With DFT-PBE, we obtain for NiCoFe$_{14}$ (space group Cmmm) (-1% biaxial strain in the (001) plane) an a-axis length of 5.631 angstrom, a b-axis lattice constant of 7.975 angstrom, a unit-cell edge length c of 8.117 angstrom, a volumetric mass density of 8.195 g/cm³, a nearest-neighbor distance averaged over all atoms of 2.440 angstrom and a smallest first-neighbour distance of cobalt of 2.441 angstrom.
With DFT (r2SCAN), we obtain for FeTi$_4$S$_8$ (space group C2/m) (at 10 GPa) an a-axis length of 10.71 angstrom, a b-axis lattice constant of 6.592 angstrom, a unit-cell edge length c of 7.759 angstrom, a volumetric mass density of 4.180 g/cm³, a nearest-neighbor distance averaged over all atoms of 2.294 angstrom and a smallest first-neighbour distance of titanium of 2.343 angstrom.
With DFT-PBE, we obtain for Al$_8$Au$_2$Fe$_2$Er (space group Cmcm) an a-axis length of 9.014 angstrom, a b-axis lattice constant of 10.29 angstrom and a unit-cell edge length c of 9.027 angstrom.
With DFT (r2SCAN), we obtain for Pb2SSe (space group P4/mmm) (at 2 GPa) an a-axis length of 4.252 angstrom, a unit-cell edge length c of 6.010 angstrom, a volumetric mass density of 8.029 g/cm³, a nearest-neighbor distance averaged over all atoms of 3.005 angstrom, a smallest first-neighbour distance of selenium of 3.005 angstrom and a maximum distance from Se to its first-shell neighbors of 3.007 angstrom.
Calculations on ordered Sn$_{0.25}$Ge$_{0.75}$ (space group P3m1) (+2.4% uniaxial strain along [0001]) with DFT-PBEsol yield an a-axis length of 4.151 angstrom, a unit-cell edge length c of 13.99 angstrom, a volumetric mass density of 5.353 g/cm³, a nearest-neighbor distance averaged over all atoms of 2.544 angstrom, a smallest first-neighbour distance of germanium of 2.497 angstrom and a maximum distance from Ge to its first-shell neighbors of 2.700 angstrom.
In the lab, CuC2N2S2 (triclinic chain structure, P-1) shows a = 3.916, b = 5.656, c = 6.068 Å (295 K, synchrotron powder XRD, on the paper's own axes). In the lab, unstrained CuC2N2S2 (P-1) shows a density of 2.356 g/cm³. With PBE+D3(BJ), we obtain for CuC$_2$N$_2$S$_2$ (space group P$\bar{1}$) (-1% biaxial strain in the (010) plane) an a-axis length of 3.777 angstrom, a b-axis lattice constant of 5.534 angstrom, a unit-cell edge length c of 5.926 angstrom, a volumetric mass density of 2.588 g/cm³, a nearest-neighbor distance averaged over all atoms of 1.408 angstrom and a smallest first-neighbour distance of carbon of 1.182 angstrom.
As measured, unstrained Ge2Bi2Te5 (trigonal, P-3m1) has a density of 7.17 g/cm³ (293 K, calculated from lattice parameters). With rev-vdW-DF2, we obtain for Ge$_2$Bi$_2$Te$_5$ (space group R3m) (+2% biaxial strain in the (0001) plane) an a-axis length of 4.373 angstrom, a unit-cell edge length c of 53.06 angstrom, a volumetric mass density of 6.808 g/cm³, a nearest-neighbor distance averaged over all atoms of 3.010 angstrom, a smallest first-neighbour distance of germanium of 2.876 angstrom and a maximum distance from Ge to its first-shell neighbors of 2.883 angstrom.
Experiment gives unstrained MoN (hexagonal) a density of 9.18 g/cm³ (theoretical (full) density). Experiment gives unstrained MoN (hexagonal, N superlattice, P63mc) a = 5.725, c = 5.608 Å. With DFT (r2SCAN), we obtain for δ-MoN (space group P63mc) (-0.8% biaxial strain in the (0001) plane) an a-axis length of 5.703 angstrom, a unit-cell edge length c of 5.667 angstrom, a volumetric mass density of 9.151 g/cm³, a nearest-neighbor distance averaged over all atoms of 2.140 angstrom, a smallest first-neighbour distance of molybdenum of 2.124 angstrom and a maximum distance from Mo to its first-shell neighbors of 2.220 angstrom.
Calculations on TaOSe (space group Pmn21) with DFT-PBEsol yield an a-axis length of 3.169 angstrom, a b-axis lattice constant of 5.833 angstrom, a unit-cell edge length c of 5.374 angstrom, a volumetric mass density of 9.224 g/cm³ and a nearest-neighbor distance averaged over all atoms of 2.129 angstrom.
With DFT-PBE, we obtain for Zn2GaAl3O8 (space group Cm) an a-axis length of 17.35 angstrom, a b-axis lattice constant of 3.118 angstrom, a unit-cell edge length c of 5.401 angstrom, a volumetric mass density of 4.678 g/cm³, a nearest-neighbor distance averaged over all atoms of 1.923 angstrom and a β (conventional cell) of 95.95 deg.
Calculations on ordered Si$_{0.5}$Ge$_{0.5}$ (space group Cm) (at 1 GPa) with DFT-PBEsol yield an a-axis length of 12.97 angstrom, a b-axis lattice constant of 3.916 angstrom, a unit-cell edge length c of 5.532 angstrom, a volumetric mass density of 3.945 g/cm³, a nearest-neighbor distance averaged over all atoms of 2.373 angstrom and a smallest first-neighbour distance of germanium of 2.395 angstrom.
With DFT (r2SCAN), we obtain for Al$_2$Ga$_3$InN$_6$ (space group Pm) an a-axis length of 5.566 angstrom, a b-axis lattice constant of 3.207 angstrom, a unit-cell edge length c of 7.885 angstrom, a volumetric mass density of 5.451 g/cm³, a nearest-neighbor distance averaged over all atoms of 1.923 angstrom and a β (conventional cell) of 90.15 deg.
Calculations on Nb4AlSiC2 (space group Pm) (at 20 GPa) with DFT-PBEsol yield an a-axis length of 4.642 angstrom, a b-axis lattice constant of 2.999 angstrom, a unit-cell edge length c of 7.376 angstrom, a volumetric mass density of 7.364 g/cm³, a nearest-neighbor distance averaged over all atoms of 2.171 angstrom and a d$_{avg}$ (Nb site to first-shell neighbours) of 2.175 angstrom.
Calculations on Zn2NbVO7 (space group Ima2) with PBE+U yield an a-axis length of 7.095 angstrom, a b-axis lattice constant of 10.32 angstrom and a unit-cell edge length c of 7.728 angstrom.
As measured, unstrained Pd2Si (C22, P-62m) has a = 6.49, c = 3.43 Å. As measured, unstrained Pd2Si (Fe2P type, P-62m) has a density of 9.589 g/cm³ (X-ray density). Calculations on hexagonal palladium silicide (-3% biaxial strain in the (0001) plane) with DFT (LDA) yield an a-axis length of 6.222 angstrom, a unit-cell edge length c of 3.600 angstrom, a volumetric mass density of 9.943 g/cm³, a nearest-neighbor distance averaged over all atoms of 2.386 angstrom, a smallest first-neighbour distance of silicon of 2.328 angstrom and a maximum distance from Si to its first-shell neighbors of 2.623 angstrom.
In the lab, SrWO4 (I41/a) shows a = 5.419, c = 11.955 Å (scheelite, 303 K, X-ray powder diffraction) and a density of 6.354 g/cm³ (scheelite). Calculations on scheelite strontium tungstate (space group I4$_1$/a) with DFT (r2SCAN) yield an a-axis length of 5.445 angstrom, a unit-cell edge length c of 11.94 angstrom, a volumetric mass density of 6.293 g/cm³ and a nearest-neighbor distance averaged over all atoms of 1.927 angstrom.
With DFT-PBE, we obtain for GaZn$_4$Ni$_5$ (space group P4/m) (-2.4% uniaxial strain along [001]) an a-axis length of 6.689 angstrom, a unit-cell edge length c of 2.711 angstrom, a volumetric mass density of 8.554 g/cm³, a nearest-neighbor distance averaged over all atoms of 2.492 angstrom, a smallest first-neighbour distance of nickel of 2.475 angstrom and a maximum distance from Ni to its first-shell neighbors of 3.082 angstrom.
Calculations on FeLiSO$_4$ (space group Cmcm) with PBE+U yield an a-axis length of 6.041 angstrom, a b-axis lattice constant of 8.681 angstrom and a unit-cell edge length c of 6.062 angstrom.
With DFT-PBEsol, we obtain for VTaTi$_2$S$_8$ (space group Cmm2) (+1% biaxial strain in the (100) plane) an a-axis length of 8.185 angstrom, a b-axis lattice constant of 8.352 angstrom, a unit-cell edge length c of 6.666 angstrom, a volumetric mass density of 4.257 g/cm³, a nearest-neighbor distance averaged over all atoms of 2.341 angstrom and a smallest first-neighbour distance of vanadium of 2.289 angstrom.
With DFT-PBEsol, we obtain for Al$_4$Ni$_3$Co (space group P4/mmm) an a-axis length of 2.846 angstrom, a unit-cell edge length c of 11.46 angstrom, a volumetric mass density of 6.132 g/cm³, a nearest-neighbor distance averaged over all atoms of 2.467 angstrom, a smallest first-neighbour distance of aluminum of 2.457 angstrom and a maximum distance from Al to its first-shell neighbors of 2.482 angstrom.
Calculations on Zr$_5$Te$_2$Se$_2$ (space group C2/m) with DFT (LDA) yield an a-axis length of 14.68 angstrom, a b-axis lattice constant of 3.693 angstrom, a unit-cell edge length c of 10.09 angstrom, a volumetric mass density of 7.207 g/cm³, a nearest-neighbor distance averaged over all atoms of 2.771 angstrom and a β (conventional cell) of 132.9 deg.
Experiment gives SiC (α, P63mc) a density of 3190 kg/m³ (ceramic). With rev-vdW-DF2, we obtain for SiC (silicon carbide) (space group P3m1) an a-axis length of 2.796 angstrom, a unit-cell edge length c of 9.814 angstrom, a volumetric mass density of 3.007 g/cm³, a nearest-neighbor distance averaged over all atoms of 1.794 angstrom, a smallest first-neighbour distance of silicon of 1.768 angstrom and a maximum distance from Si to its first-shell neighbors of 1.980 angstrom.
With DFT-PBE, we obtain for Ni$_3$PtFe (space group I4mm) (+1% biaxial strain in the (001) plane) an a-axis length of 2.645 angstrom, a unit-cell edge length c of 17.52 angstrom, a volumetric mass density of 11.56 g/cm³, a nearest-neighbor distance averaged over all atoms of 2.530 angstrom, a smallest first-neighbour distance of iron of 2.505 angstrom and a maximum distance from Fe to its first-shell neighbors of 2.645 angstrom.
With DFT (r2SCAN), we obtain for Ga$_2$InP$_2$As (space group P3m1) (at 6 GPa) an a-axis length of 3.904 angstrom, a unit-cell edge length c of 9.689 angstrom, a volumetric mass density of 5.080 g/cm³, a nearest-neighbor distance averaged over all atoms of 2.372 angstrom, a smallest first-neighbour distance of gallium of 2.318 angstrom and a maximum distance from Ga to its first-shell neighbors of 2.381 angstrom.